First-principles data

HSE06+D3 run on InGa₅TeSe₅ in Cm, monoclinic finished: unit cell dimension a = 16.91 Å, cell parameter along the b axis = 3.858 Å, lattice parameter c = 12.22 Å, density ρ = 5.062 g/cm3, mean NN distance = 2.485 Å, lattice parameter β (conventional cell) = 125.8 deg
GGA-PBEsol run on Hg₄ZnS₅ in I4̄m2, tetragonal finished: unit cell dimension a = 4.063 Å, lattice parameter c = 29.16 Å, density ρ = 7.092 g/cm3, mean NN distance = 2.484 Å, smallest interatomic separation = 2.359 Å
r²SCAN run on Pt2Al3 in P-3m1, Y substituting for Pt, 1 in 12 finished: unit cell dimension a = 4.269 Å, lattice parameter c = 5.284 Å, average nearest-neighbor distance at the 11-coordinate dopant site = 2.995 Å, ΔV_atom/V_atom = 4.636 %
r²SCAN run on YScO₂ in R3̄m, rhombohedral finished: unit cell dimension a = 3.558 Å, lattice parameter c = 18.29 Å
GGA-PBEsol run on monoclinic Gd2O3 in C2/m, H substituting for O (site 3 of 5), 1 in 18 finished: unit cell dimension a = 13.94 Å, cell parameter along the b axis = 3.558 Å, lattice parameter c = 8.706 Å, average nearest-neighbor distance at the 4-coordinate dopant site = 2.428 Å, ΔV_atom/V_atom = 0.269 %
r²SCAN run on CaCuIn in P6̄2m, hexagonal finished: unit cell dimension a = 7.413 Å, lattice parameter c = 4.159 Å, density ρ = 5.498 g/cm3, mean NN distance = 2.879 Å, smallest interatomic separation = 2.782 Å
r²SCAN run on TiPtGa in P63/mmc finished: unit cell dimension a = 4.375 Å, lattice parameter c = 5.512 Å, density ρ = 11.36 g/cm3, mean NN distance = 2.603 Å, smallest interatomic separation = 2.526 Å
r²SCAN run on MgHgSeTe in Pmm2, orthorhombic, Br-on-Te substitution, site fraction 1/8 finished: unit cell dimension a = 4.540 Å, cell parameter along the b axis = 4.432 Å, lattice parameter c = 6.230 Å, average nearest-neighbor distance at the 4-coordinate dopant site = 3.039 Å, ΔV_atom/V_atom = 0.792 %
r²SCAN run on ScTi₃Fe₈ in R3m, rhombohedral, Al-on-Fe substitution (site 1 of 4), site fraction 1/24 (remark: doubtful) finished: unit cell dimension a = 4.879 Å, lattice parameter c = 23.92 Å, average nearest-neighbor distance at the 6-coordinate dopant site = 2.496 Å, ΔV_atom/V_atom = 0.634 %
r²SCAN run on MnFeNiGa in F4̄3m, cubic, Hg-on-Ga substitution, site fraction 1/8 finished: unit cell dimension a = 5.762 Å, average nearest-neighbor distance at the 8-coordinate dopant site = 2.592 Å, ΔV_atom/V_atom = 2.340 %
r²SCAN run on La₂Co₃CuAs₄ in P4̄m2, tetragonal, Al-on-As substitution (site 2 of 3), 12.5% Al substitution finished: unit cell dimension a = 4.192 Å, lattice parameter c = 9.760 Å, average nearest-neighbor distance at the 4-coordinate dopant site = 2.408 Å, ΔV_atom/V_atom = -0.246 %
r²SCAN run on InGa₄Al₂P₇ in R3m, rhombohedral finished: unit cell dimension a = 3.903 Å, lattice parameter c = 67.13 Å
GGA-PBEsol run on zincblende aluminum monophosphide in F4̄3m, cubic finished: unit cell dimension a = 5.471 Å, density ρ = 2.351 g/cm3, mean NN distance = 2.369 Å, mean interatomic distance between phosphorus and its 4 nearest neighbouring atoms = 2.369 Å [experimental value: a = 5.467 Å, density = 2.4 g/cm³ (cubic, 300 K)]
r²SCAN run on Ge₆Si₃C in Cm, monoclinic, Sn-on-Ge substitution (site 3 of 6), site fraction 1/18 finished: unit cell dimension a = 6.671 Å, cell parameter along the b axis = 3.851 Å, lattice parameter c = 15.88 Å, average nearest-neighbor distance at the 4-coordinate dopant site = 2.520 Å, ΔV_atom/V_atom = 1.904 %
r²SCAN run on rhombohedral Sb in R-3m, Y substituting for Sb, 1.85% Y finished: unit cell dimension a = 4.341 Å, lattice parameter c = 11.58 Å, average nearest-neighbor distance at the 6-coordinate dopant site = 3.139 Å, ΔV_atom/V_atom = -0.297 %
HSE06 run on Rb₂ReFCl₅ in I4mm, tetragonal, Br-on-Cl substitution (site 1 of 2), site fraction 1/20 finished: unit cell dimension a = 7.188 Å, lattice parameter c = 10.06 Å, average nearest-neighbor distance at the doped site = 2.506 Å, ΔV_atom/V_atom = 0.996 %